Calculated properties

When rock-salt LaSe (No. 225) is calculated with PW91, the volume is 28 Å³/atom. When it is measured, the volume is 27.60 Å³/atom (diffraction).
When AuGa<sub>3</sub> (No. 139) is calculated with r2SCAN+SOC (remark: doubtful: it includes the strain energy of another functional's geometry), the formation energy per atom is 0.1 eV/atom.
We ran LDA on wurtzite InAs (No. 186) and found that its incompressibility is 60 GPa. Measurements on InAs (zincblende, F-43m) find a bulk modulus of 60 GPa.
When ZrTiNbN<sub>3</sub> (No. 44) (-2.4% biaxial strain in the (001) plane) is calculated with PBE, the D(E) averaged from about 0.2 eV below to about 0.2 eV above E<sub>F</sub> is 0.372 states/eV per atom.
We ran PBEsol on SnHfO<sub>4</sub> (No. 65) (on the lattice of SnGeO4) and found that its mean nearest-neighbor separation is 1.974 angstrom and its average nearest-neighbor distance at the 6-coordinate Hf site is 1.993 angstrom.
We ran rSCAN on Cu2AlGaO4 (P-3m1) (remark: doubtful) and found that its hole effective mass (harmonic mean over directions) is 4.138 m_e.
When Zr<sub>4</sub>SSe<sub>7</sub> (No. 6) is calculated with rev-vdW-DF2, the volume is 25 Å³/atom.
We ran PET-OMat-S (machine-learned potential) on Ge<sub>3</sub>Si<sub>3</sub>N<sub>8</sub> (No. 174) (+0.5% uniaxial strain along [0001]) and found that its volume is 12 Å³/atom.
When Zn<sub>8</sub>S<sub>4</sub>Te<sub>3</sub>Se (No. 156) is calculated with PET-OMat-S (machine-learned potential), the Voigt–Reuss–Hill shear modulus is 24.91 GPa, the E<sub>VRH</sub> is 64.75 GPa, the c<sub>11</sub> is 89.93 GPa, the c<sub>12</sub> is 41.18 GPa, the c<sub>13</sub> is 28.80 GPa and the c<sub>33</sub> is 108.2 GPa.
When 2H-WSe<sub>2</sub> (-4.5% uniaxial strain along [0001]) is calculated with PBE+D3(BJ), the calculated band gap is 0.6 eV. Experimentally, unstrained WSe2 (layer-type, P63/mmc) has a band gap of 1.2 eV.
We ran PBE on Ga<sub>7</sub>As<sub>2</sub>Sb<sub>5</sub> (No. 160) and found that its volume is 28 Å³/atom.
We ran revPBE on NbWC<sub>2</sub> (No. 47) (at 3 GPa) and found that its volume is 12 Å³/atom.
We ran LDA on MnTe (No. 194) (at 2 GPa) and found that its calculated band gap is 0.0 eV. Experimentally, MnTe (B8, P63/mmc) at ambient pressure has an optical gap of 1.3 eV.
We ran SevenNet-0+D3(BJ) (machine-learned potential) on YInGa2O6 (P-3m1) and found that its volume is 12 Å³/atom.
When SnGeSi2O8 (P1) (+1.5% biaxial strain in the (001) plane) is calculated with PBE, the volume is 18 Å³/atom.
We ran rev-vdW-DF2 on Ge<sub>2</sub>Sc<sub>2</sub>Te<sub>5</sub> (No. 156) and found that its crystal density is 5.623 g/cc, its mean nearest-neighbor separation is 2.860 angstrom, its a-axis lattice constant is 4.093 angstrom and its unit cell dimension c is 35.55 angstrom.